ordered InP₀.₇₅As₀.₂₅ [I-42m, tetragonal] by DFT-PBEsol => mean atomic volume 26.1 Å3/atom
Li₄Co₃Sn₅O₁₆ [Cm, monoclinic] by PBE+U => length of lattice vector a 10.64 Å, unit-cell edge length b 6.156 Å, cell length c 9.851 Å, β angle of the conventional unit cell 90.40 deg
B2 RuGa [Pm-3m, cubic] by DFT-PBEsol => density of states N(E) averaged over approximately EF ± 0.2 eV 0.890 states/eV per atom, mean magnitude of the group velocity on the Fermi surface 4.819 10⁵ m/s, GH 103.0 GPa, modulus of elasticity (Hill average) 268.7 GPa, C11 330.9 GPa, C12 176.8 GPa
HfZr₂SiO₈ [I-4, tetragonal] by DFT-PBEsol => average electron effective mass 2.85 m0
W2Co2CuAl3 [Pmmm], -1.5% biaxial strain in the (100) plane by DFT-PBE => maximum distance from W to its first-shell neighbors 2.709 Å, εzz (z normal to the (100) plane) 2.104 %
PtVGeSi [Pm, monoclinic] by DFT-PBEsol => density of states N(E) averaged over approximately EF ± 0.2 eV 0.621 states/eV per atom
HfWO5 [Pm], -1.2% uniaxial strain along [001] by DFT (r2SCAN) => maximum distance from Hf to its first-shell neighbors 2.174 Å, average transverse strain 0.225 %
wurtzite cadmium telluride [P6₃mc, hexagonal], initially wurtzite by r²SCAN+D3(BJ) => formation energy per atom -0.52 eV per atom; vs lab value: CdTe (F-43m): formation enthalpy = -23 kcal/mol
NiFe [R-3m, rhombohedral] by DFT-PBE => net magnetization 1.59 Bohr magnetons per atom; vs lab value: Fe0.5Ni0.5 (alloy, Fm-3m): saturation moment per atom = 1.69 μB (experimental value quoted from Swartzendruber et al.)
cobalt monosilicide [F-43m, cubic] by GFN1-xTB (tight binding) => ΔE (vs. P213 phase) 491.4 meV atom⁻¹
MnPtTe₂ [Pmma, orthorhombic], uniaxial strain ε = +2% along [100] by DFT-PBEsol => calculated bandgap energy 0.00 eV
willemite-II silicon nitride [I-43d, cubic], +2% strain along [111], no Poisson relaxation by DFT (r2SCAN) => E_strain 6.734 meV atom⁻¹, uniaxial stress σ (positive in tension) 11.12 GPa
KYHf2O6 [Amm2] by DFT-PBEsol => formation energy per atom -3.33 eV per atom
TiNb2Mo5 [Cm] by MACE-MPA-0 (machine-learned potential) => mean atomic volume 16.3 Å3/atom
CuSn3O4 [P4mm] by r²SCAN+rVV10 => length of lattice vector a 3.803 Å, cell length c 8.998 Å, crystal density 6.173 g/cm3, ⟨dNN⟩ 2.114 Å, minimum first-shell coordination distance d_min of O 1.935 Å, maximum distance from O to its first-shell neighbors 2.231 Å
Li₂TaNbO₆ [R3, rhombohedral], at 12 gigapascals by DFT-PBEsol => (V − V0)/V0 -10.41 %